Calculated properties

compound & symmetry & case & functional & remark & result & experimental value \\
\hline
WO2 & P63/mmc & - & rVV10 & without LO-TO splitting & highest phonon wavenumber at q = 0 (without LO–TO splitting) 695 cm⁻¹ & - \\
Ti4VCN4 & R3m & +0.5% axial strain in the [0001] direction & GFN1-xTB (tight binding) & - & cell volume per atom 9 Å3/atom & - \\
Na2GeO3 (sodium germanate) & Cmc21 & under biaxial strain of +3% in the (001) plane & PET-OMat-S (machine-learned potential) & - & cell volume per atom 15 Å3/atom & unstrained Na2GeO3 (Cmc21): volume = 13.83 Å³/atom (diffraction) \\
ScSi2TaO8 & I-4 & in the unit cell of LuSi2TaO8 & RPBE & - & computed band-gap energy 3.4 eV & - \\
4H-silicon carbide & P63mc & P63mc before relaxation & GGA-PBE & - & C33 531.1 GPa; C44 156.3 GPa & C33 = 553 GPa (4H, 300 K), C44 = 169 GPa (hexagonal (4H, 6H), single crystal, one value given for both 4H and 6H) \\
BaCuIrAs2 & I-4m2 & - & GGA-PBE & - & formation enthalpy -0.5 eV atom⁻¹ & - \\
Bi2SSeTe & - & sheet, +1.5% biaxial strain in its plane & PBE+D3(BJ) & - & strain energy E_s 3.314 meV per atom; average in-plane stress (tensile positive) 1.156 N/m & - \\
FeSi (iron monosilicide) & Fm-3m & - & GGA-PBEsol & not the ground state & cell volume per atom 13 Å3/atom & - \\
Pb2HfTiS6 & Amm2 & - & rSCAN & - & m_h* (harmonic average over directions) 0.626 mₑ & - \\
SnMgSe2 & R-3m & - & GGA-PBE & - & cell volume per atom 25 Å3/atom & - \\
HfMoO5 & Pm & -1.5% axial strain in the [100] direction & PET-OMAD-S+D3(BJ) (machine-learned potential) & - & strain energy E_s 1.343 meV per atom; uniaxial stress σ (positive in tension) -2.256 GPa & - \\
LiCdBi & F-43m & - & GGA-PBEsol & - & v_L (polycrystal) 2.984 km/s; S-wave velocity of the polycrystalline material 1.611 km/s; θ_D from elastic constants 180.5 K & - \\
monoclinic AlNbO4 & C2/m & - & DFT-LDA & - & cell volume per atom 12 Å3/atom & - \\
alpha-Si3N4 & P31c & -0.8% uniaxial strain along [0001] & GFN1-xTB (tight binding) & - & cell volume per atom 11 Å3/atom & unstrained Si3N4 (P31c): volume = 10.49 Å³/atom (diffraction) \\
IrPd2NiGe2 & P-4m2 & +0.8% axial strain in the [001] direction & GGA-PBE & - & computed band-gap energy 0.0 eV & - \\
PtMoTe4 & P-6m2 & under biaxial strain of +2% in the (0001) plane & rev-vdW-DF2 & - & lattice parameter along the a axis 3.721 Å; c 13.01 Å; ρ_calc 8.531 g/cm³; mean NN distance 2.742 Å; minimum first-shell distance around Pt 2.715 Å; longest Pt–X distance (X = first-shell neighbor) 2.715 Å & - \\
ZnO (zinc oxide) & P6422 & - & PET-MAD-S 1.6 (machine-learned potential) & without LO-TO splitting & highest phonon wavenumber at q = 0 (without LO–TO splitting) 572 cm⁻¹ & ZnO (P63mc): highest zone-centre phonon = 552 cm⁻¹ (the silent B1 mode, at 10 K, by inelastic neutron scattering, on a single crystal) \\
Mg6GaSb & Pmm2 & in the unit cell of Ag6GaSb & GGA-PBEsol & - & computed band-gap energy 0.0 eV & - \\
RuSi (ruthenium monosilicide) & P63/mmc & B4-type starting model & r2SCAN meta-GGA & - & formation enthalpy 0.0 eV atom⁻¹ & RuSi (phase not stated): formation enthalpy = -67 kJ/mol, or -0.347 eV/atom (298 K) \\
NbC (niobium carbide) & P-6m2 & - & SCAN & doubtful: it includes the strain energy of another functional's geometry & formation enthalpy -0.2 eV atom⁻¹ & NbC (cubic, Fm-3m): formation enthalpy = -141.4 kJ/mol (298 K) \\
BaSrTiSnO6 & Pmmm & under biaxial strain of -1.2% in the (100) plane & PET-MAD-S 1.6 (machine-learned potential) & - & strain energy E_s 4.331 meV per atom; direction-averaged in-plane stress σ_ip (positive for tension) -4.540 GPa & - \\
TiV3O8 & Cmmm & - & GGA-PBEsol & - & ρ_calc 4.640 g/cm³; mean NN distance 1.903 Å; lattice parameter along the a axis 6.417 Å; b-axis lattice constant 6.451 Å; c 5.684 Å; ⟨d_NN⟩ (Ti site, 6-fold coordination) 1.956 Å & - \\
CePbGa2O6 & R32 & - & GGA-PBE & - & lattice parameter along the a axis 5.583 Å; c 13.46 Å; ρ_calc 7.989 g/cm³; mean NN distance 2.074 Å; minimum first-shell distance around Ga 1.977 Å; longest Ga–X distance (X = first-shell neighbor) 2.058 Å & - \\
PbS (lead sulfide) & Cmcm & - & GGA-PBEsol & - & computed band-gap energy 1.0 eV & PbS (Fm-3m): band gap = 0.41 eV (direct) \\
Ti6AlSiC4 & P-6m2 & under biaxial strain of +3% in the (0001) plane, other dimensions fixed & r²SCAN+D3(BJ)-ATM & doubtful: the average over energy may be far from the value at the Fermi level itself, and can even change the other way & electronic DOS in a window of about ±0.4 eV centered on the Fermi energy 0.310 states/eV per atom & - \\
ZrTi3Si4 & Pm & - & GGA-PBE & - & cell volume per atom 16 Å3/atom & - \\
CdMnTe2 & Cm & - & GGA-PBE & - & cell volume per atom 34 Å3/atom & - \\
laurionite (HPbOCl) & - & [001]–[010] shear strain: +4.5% & rev-vdW-DF2 & - & mean NN distance 1.727 Å; minimum first-shell distance around Cl 2.519 Å; longest Cl–X distance (X = first-shell neighbor) 2.747 Å & - \\
HfN & P63/mmc & - & GGA-PBE & - & electronic DOS in a window of about ±0.2 eV centered on the Fermi energy 0.352 states/eV per atom; average electron speed at the Fermi level 5.797 10⁵ m/s & - \\
AgF & Pm-3m & +2% biaxial strain in the (001) plane & DFT-LDA & - & computed band-gap energy 0.0 eV & unstrained AgF (phase not stated): band gap = 2.8 eV (single crystal, indirect) \\
Ga2AlN3 & P63mc & - & GGA-PBE & doubtful: it includes the strain energy of another functional's geometry & formation enthalpy -0.8 eV atom⁻¹ & - \\
Fe6AlSbN2 & I-42m & on the lattice of Fe6AlAsN2 & GGA-PBEsol & doubtful: the cell's symmetry or starting geometry may have kept it from a lower structure & electronic DOS in a window of about ±0.2 eV centered on the Fermi energy 0.747 states/eV per atom; spin polarisation near the Fermi level 20.69 %; maximum local spin moment 0.664 μB & - \\